Task: estimate the r2SCAN result for alpha-PbO2-type tin dioxide (100) (4.7 Å film).
Answer: mean nearest-neighbour (NN) spacing 1.981 angstrom, slab thickness d between the centres of the outermost atoms 4.555 angstrom and shortest nearest-neighbor distance 1.962 angstrom

Task: estimate the MACE-MPA-0+D3(BJ) (machine-learned potential) result for the (100) surface of Al3N2P in Imm2 (5.0 Å film).
Answer: surface formation energy 1.77 J/m²

Q: What does PBE give for the (001) surface of zirconium titanate (ZrTiO4) in P2/c (7.7 Å film)?
A: The calculated E_gap is 2.45 eV.
When bulk ZrTiO4 (alloy, Pbcn) is measured, the band gap is 3.65 eV (diffuse reflectance at room temperature).

Task: estimate the r2SCAN result for MoRuNi (001) in C2/m (18.0 Å film).
Answer: work function 4.81 eV

Q: What does PBEsol give for Hf on the In site (Hf_In) (site 1 of 2) in In2AlP3 in P3m1 (1 in 8) (remark: doubtful: the moment doesn't fit the electron count, so bands are partly filled on this k-mesh)?
A: The total spin moment ms of the cell is 0.663 Bohr magnetons and the largest atomic spin magnetic moment is 0.258 Bohr magnetons.

Q: What does PBEsol give for BaLaBiCl8 in C2?
A: The average volume per atom is 25.7 A^3/atom.

Q: What does PBEsol give for a neutral O interstitial in CuCrO2 in C2/m (32-atom cell)?
A: The maximum host-atom displacement is 0.221 angstrom.

Q: What does LDA give for LiZn (001) in Fd-3m (7.4 Å film)?
A: The work function is 3.51 eV.

Q: What does PBE give for a neutral Te vacancy (V_Te) (next to 2 Hg and 4 Pb) in Pb3HgSeTe3 in Amm2 (32-atom cell)?
A: The calculated energy gap between occupied and unoccupied states is 0.000 eV.

Q: What does PET-OMat-S (machine-learned potential) give for NbMn in R-3m?
A: The softest optical mode frequency at q = 0 (negative if unstable) is 149.1 cm-1.

Q: What does PBEsol give for a neutral Sc vacancy (site 2 of 3) in Sc5In2N7 in C2/m (42-atom cell, from the pure elements) (remark: doubtful: it includes the strain energy of another functional's geometry)?
A: The defect formation energy is 9.24 eV.

Task: estimate the PET-OMAD-S (machine-learned potential) result for ScTiCN in R3m.
Answer: softest optical mode frequency at q = 0 (negative if unstable) 221.2 cm-1

Task: estimate the LDA result for Ag substituting for Cu (site 1 of 3) in AuCuSn2 in P312 (16.7% Ag).
Answer: electronic density of states near the Fermi level (within about 0.4 eV) 0.359 states/eV per atom

Q: What does PBEsol give for Y substituting for La in RbLaS2 in R-3m (1 in 7)?
A: The ΔE_sub is 0.07 eV.

Q: What does PET-MAD-S 1.6+D3(BJ) (machine-learned potential) give for CdZnSb3I (010) in Cc (15.0 Å film)?
A: The surface formation energy is 0.72 J/m².

Task: estimate the HSE06 result for CaMnAsBi in I-4m2 (under +3% of biaxial strain in the (001) plane (on the ordered crystal's own axes)).
Answer: largest atomic spin magnetic moment 4.263 Bohr magnetons